| formula | symmetry | system | experiment | theory | remark | result |
|---|---|---|---|---|---|---|
| Cd5S4Se | Imm2 | (100) surface, slab thickness = 6.2 Å | - | GGA-PBEsol | - | IP 5.8 eV |
| CuCrS2 (copper chromium disulfide) | R3m | +3% biaxial strain in the (0001) plane | CuCrS2 (R3m): band gap 0.83 eV (nanostructure, UV-vis-NIR absorption); unstrained CuCrS2 (R3m): ordered moment 2.37 μB (for Cr, by neutron diffraction) | HSE03 | - | computed largest energy gap near the Fermi level 1.001 eV; computed ε(lowest unoccupied) − ε(highest occupied) 1.001 eV; largest single-site spin moment (m_max) 3.052 Bohr magnetons |
| InGa3Al2N6 | Cm | neutral Ga vacancy (site 1 of 3), 36-atom cell | - | DFT-LDA | - | average displacement of first-nearest-neighbor atoms away from the defect site 0.246 Å; maximum change in position of a host atom 0.283 Å |
| Ir2PdNiSiGe3 | Pm | - | - | MACE-MPA-0 (machine-learned potential) | - | volume per atom 15 Å³/atom |
| 2H-WSe2 | P63/mmc | - | a = 3.286 Å (synchrotron powder XRD) | rVV10 | - | unit cell dimension a 3.352 Å; length of lattice vector c 13.19 Å |
| WSSe | P-3m1 | sheet, 3-layer-thick film | - | PBE+D3(BJ) | doubtful | IP 5.2 eV |
| TaNi2 | - | (110) film, ~11 Å thick | - | r²SCAN | - | near-Fermi-level density of states (DOS, window half-width ≈ 0.2 eV) 0.538 states/eV per atom |
| zinc-blende cadmium(II) selenide | F-43m | (110) surface, slab thickness = 6.4 Å | - | GGA-PBEsol | - | average nearest-neighbor distance 2.585 Å; slab thickness d between the centres of the outermost atoms 4.633 Å; minimum atomic pair distance r_min 2.568 Å |
| In2Sb2Se3Te3 | Cm | sheet, 1-layer | - | HSE06@PBE | - | IP 5.7 eV |
| InGa4YN6 | P3m1 | substitutional oxygen impurity at the nitrogen site (site 3 of 6), site fraction 1/18 | - | GGA-PBEsol | - | substitutional energy -1.6 eV |
| YScNb2O8 | P2 | - | - | MACE-MPA-0 (machine-learned potential) | - | volume per atom 13 Å³/atom |
| MgZnF4 | I41md | - | - | GGA-PBEsol | - | VRH shear modulus G 42.39 GPa; polycrystalline Young's modulus (Hill) 112.0 GPa; maximum zone-centre phonon frequency ω_max of the modelled cell 506.7 1/cm; energy of mixing ΔE_mix (reference states: MgF2 and ZnF2, both in space group P42/mnm) 1.380 meV atom⁻¹; Poisson's ratio (Hill) 0.321; longitudinal wave speed cL in a polycrystal 6.293 km/s |
| SrCa2F6 | - | (110) film, about 10 Å thick ({111} on the underlying cubic axes) | - | r²SCAN | - | CBM depth below vacuum 1.0 eV |
| IrCo | R-3m | neutral cobalt on the iridium site, in-plane biaxial strain of -1.5%, (0001) orientation (pseudocubic {111}), 32-atom simulation cell, Ir-rich growth conditions | - | PW91 | not the ground state; doubtful: it includes the strain energy of another functional's geometry | formation energy E_f -0.3 eV |
| KBi4O6I | P6/mmm | - | - | r²SCAN | - | electron band mass 0.35 m₀ |
| GaAl3O6 | Cm | neutral aluminum vacancy (site 1 of 3), 30-atom supercell | - | GGA-PBEsol | - | total spin magnetic moment of the cell 3 Bohr magnetons; largest single-site spin moment (m_max) 0.764 Bohr magnetons |